First-principles data

According to DFT (PBE), monoclinic Ni₂Co₂RuFe (Pm, #6) (+1% uniaxial strain along [010]) has a calculated E_g of 0.0 eV. According to DFT (PBEsol), orthorhombic V₂TiHfO₈ (C222, #21) (-1.5% biaxial strain in the (010) plane) has a lattice parameter along the a axis of 5.269 Å, a cell length b of 9.937 Å, a cell parameter along the c axis of 5.275 Å, a ρ of 5.486 g/cm3, an average nearest-neighbor distance of 1.898 Å and a minimum first-shell distance around Hf of 2.000 Å. At the DFT (PBE) level, trigonal TiZrN₂ (P-3m1, #164) (on the lattice of ZrMoN2) shows a calculated E_g of 0.0 eV. According to DFT (r2SCAN), a 2D sheet of MoW₂S₆ (+4.8% uniaxial strain along a shortest lattice vector) has a calculated E_g of 1.6 eV. According to DFT (PBEsol), cubic NbTiLaKO₆ (F-43m, #216) (+0.8% uniaxial strain along [111]) has a volume of 12 Å^3/atom. According to DFT (PBE), rhombohedral NiCo₃Ge₄ (R3, #146) (-1.6% biaxial strain in the (0001) plane) has a calculated E_g of 0.0 eV. At the r2SCAN+D3(BJ) level, trigonal Re₂Mo₂SSe₇ (P3m1, #156) (at 2 GPa) shows a lattice parameter along the a axis of 3.258 Å, a cell parameter along the c axis of 25.00 Å, a ρ of 8.304 g/cm3, an average nearest-neighbor distance of 2.493 Å, a minimum first-shell distance around Re of 2.494 Å and a longest Re–X distance (X = first-shell neighbor) of 2.522 Å. According to DFT (PBE), monoclinic TiZrPbCaO₆ (Pm, #6) (+3% biaxial strain in the (010) plane) (remark: doubtful) has a m_h* (harmonic average over directions) of 1.691 m0. According to MACE-MPA-0 (machine-learned potential), orthorhombic Zr₂LaNaO₆ (Amm2, #38) has a volume of 15 Å^3/atom. According to DFT (PBE), Pd3Co3GeSi2 (P-6) (spins alternating (0001) planes) has a volume of 13 Å^3/atom. According to SevenNet-l3i5 (machine-learned potential), monoclinic GeSiP₂O (Cc, #9) (remark: without LO-TO splitting) has a top zone-centre optical mode of 747 cm^-1. At the MACE-MPA-0 (machine-learned potential) level, Sc2AlGaP4 (P3m1) shows a bulk modulus K of 67 GPa. At the DFT (PBEsol) level, rhombohedral FeBiLaScO₆ (R3, #146) (+2.4% biaxial strain in the (0001) plane, other dimensions held) (remark: doubtful) shows an electron effective mass m* of 4.67 m0. At the DFT (PBE) level, trigonal Ge₅Si (P3m1, #156) (+1.5% biaxial strain in the (11-20) plane) shows a volume of 24 Å^3/atom. According to vdW-DF-cx, orthorhombic Mo₃WS₆Se₂ (Pmm2, #25) (+3.6% shear strain between [100] and [001]) has a strain-induced change in total energy of 6.231 meV per atom and a shearing stress of 3.006 GPa. At the hybrid DFT (HSE06) level, Ba2TiSnO6 (P4/mmm) (-1% uniaxial strain along [001]) shows a calculated E_g of 3.9 eV. At the MACE-MPA-0 (machine-learned potential) level, tetragonal GaTiLa₂O₆ (P4/mmm, #123) shows a volume of 12 Å^3/atom. According to SCAN, a 2D sheet of Y₂C₂IBr (remark: doubtful) has a workfunction of 4.6 eV. According to DFT (r2SCAN), monoclinic MoW₂GeSi₅ (Cm, #8) has a density of states N(E) averaged over approximately E_F ± 0.2 eV of 0.082 states/eV per atom. At the r2SCAN+D3(BJ) level, demicheleite-(I) (BiSI) (-4.5% uniaxial strain along [100]) shows a longest S–X distance (X = first-shell neighbor) of 2.743 Å and an average lateral strain of 1.367 %. At the PBE+D3(BJ) level, HfNbSe2Te2 (P3m1) shows a density of states N(E) averaged over approximately E_F ± 0.2 eV of 0.674 states/eV per atom. According to PET-MAD-S 1.6 (machine-learned potential), MoB4 (Immm) (+2% biaxial strain in the (001) plane) has a volume of 9 Å^3/atom. At the DFT (PBEsol) level, tetragonal CrN (I4/mmm, #139) shows a density of states N(E) averaged over approximately E_F ± 0.4 eV of 0.603 states/eV per atom and a largest atomic spin magnetic moment of 2.164 Bohr magnetons. Experimentally, CrN (phase not stated) has an ordered moment of 2.36 μB (for Cr, 4.2 K, low-temperature distorted phase, neutron diffraction). According to DFT (PBE), A-type Lu2O3 (P-3m1) has a bulk modulus K of 149 GPa. In the lab, Lu2O3 (Ia-3) shows a bulk modulus of 139 GPa (293 K). At the DFT (LDA) level, hcp Ag (started as hcp) shows a density of states N(E) averaged over approximately E_F ± 0.2 eV of 0.275 states/eV per atom, an average band velocity magnitude at E_F of 13.52 10⁵ m/s, a Voigt–Reuss–Hill shear modulus of 39.21 GPa, an E_Hill of 107.2 GPa, a total energy with respect to the face-centered cubic phase of 4.72 meV per atom and a ν (Hill average) of 0.367. As measured, Ag (Fm-3m) has a shear modulus of 28 GPa (approximate), a Young's modulus of 75.8 GPa (298 K) and a Poisson's ratio of 0.37 (polycrystal, 295 K). According to non-SCC DFTB (tight binding), hexagonal SiO₂ (P6₄22, #181) (+1.6% biaxial strain in the (0001) plane, other dimensions held) has a strain-induced change in total energy of 6.223 meV per atom and a mean in-plane normal stress in the tension-positive convention of 4.686 GPa. According to DFT (LDA), W2MoVS8 (Pmm2) (+1.5% biaxial strain in the (010) plane) has a density of states N(E) averaged over approximately E_F ± 0.4 eV of 0.234 states/eV per atom, a strain-induced change in total energy of 6.901 meV per atom and a mean in-plane normal stress in the tension-positive convention of 4.297 GPa. According to DFT (PBE), MgZnO2 (P3m1) has a volume of 12 Å^3/atom. According to DFT (PBE), monoclinic In₂Ag₂Si (Cm, #8) has a density of states N(E) averaged over approximately E_F ± 0.2 eV of 0.366 states/eV per atom. At the DFT (PBE) level, trigonal TaPBr (P-3m1, #164) shows a density of states N(E) averaged over approximately E_F ± 0.4 eV of 0.429 states/eV per atom. According to MACE-MPA-0 (machine-learned potential), monoclinic PtNiCo₄Ru₂ (P2/m, #10) has a volume of 13 Å^3/atom. At the RPBE+D3 level, rhombohedral SnPbPAs (R3m, #160) (on the lattice of PbSnPSb) shows a calculated minimum direct band gap of 0.376 eV.